Computed values

With DFT-HSE06, we obtain for TeO2 (Fdd2) (at p = 15 GPa) a lattice parameter along the a axis of 7.381 Å, a unit-cell parameter c of 4.041 Å, a density ρ of 6.977 g cm⁻³, an average nearest-neighbour interatomic distance of 1.882 Å, a shortest O–X distance (X in the first shell) of 1.882 Å and a longest O–neighbour distance in the first coordination sphere of 2.075 Å. Measurements on TeO2 (α (paratellurite), P41212) at ambient pressure find a density of 6 g/cm³ (single crystal). Calculations on 1T-PtTe2 with r2SCAN+SOC yield a volume of 26.3 Å³/atom. Experimentally, it has a volume of 24.43 Å³/atom (diffraction). Calculations on Co8Pd (I4/mmm) (biaxially strained by +1% in the (001) plane) with DFT-r2SCAN yield a lowest optical phonon frequency at Γ (imaginary shown as negative) of 147.3 cm⁻¹. With DFT-HSE06, we obtain for CdTi2 (I4/mmm) a DOS near E_F (about ±0.2 eV) of 0.314 states/eV per atom and a ⟨v_F⟩ of 3.545 10⁵ m/s. With DFT-PBEsol, we obtain for ZnNiMg2 (Fm-3m) a volume of 15.1 Å³/atom. Calculations on InBSb2 (P-4m2) (+2% uniaxial strain parallel to [100]) with DFT-HSE06 yield a volume of 25.8 Å³/atom. With DFT-r2SCAN, we obtain for ordered ZnS0.75Se0.25 (P-4m2) (at p = 4 GPa) a relative volume change of -4.687 %. With PET-OMAD-S (machine-learned potential), we obtain for ZnInPS (R3m) an enthalpy of formation of -0.45 eV atom⁻¹. Calculations on α-BeO (+1.5% (11-20) biaxial strain, out-of-plane dimension fixed) with PBE0 yield a calculated min. direct gap of 9.933 eV. In experiments on unstrained BeO (wurtzite, P63mc), the band gap is 10.6 eV. Calculations on rhombohedral Al4C3 (R-3m) with DFT (LDA) yield a volume of 11.1 Å³/atom. In experiments on it, the volume is 11.42 Å³/atom (diffraction). Calculations on IrRbCs2O6 (Fm-3m) with DFT-r2SCAN yield an enthalpy of formation of -1.11 eV atom⁻¹. Calculations on ordered In0.5Ga0.5S0.25Te0.75 (P3m1) (biaxially strained by +1.5% in the (0001) plane) with HSE06+D3(BJ) yield a volume of 29.6 Å³/atom. Calculations on Y2Mn4SnSi3 (Amm2) with MS-B86bl yield an enthalpy of formation of -0.49 eV atom⁻¹. With PET-MAD-S 1.6+D3(BJ) (machine-learned potential), we obtain for SnHfO4 (Cmmm) (at p = 5 GPa) a volume of 12.0 Å³/atom. Calculations on RuPtW (P4/nmm) (at the lattice parameters of WPtCu) with PBEsol+DMFT yield a calculated electronic band gap of 0.00 eV. With HISS+SOC, we obtain for Ba2P (Fm-3m) a DOS near E_F (about ±0.2 eV) of 0.472 states/eV per atom, a ⟨v_F⟩ of 4.857 10⁵ m/s, a G_Hill of 14.56 GPa, a Young's modulus (Voigt–Reuss–Hill average) of 37.96 GPa, an elastic stiffness coefficient c11 of 66.42 GPa and an elastic stiffness coefficient c12 of 15.07 GPa.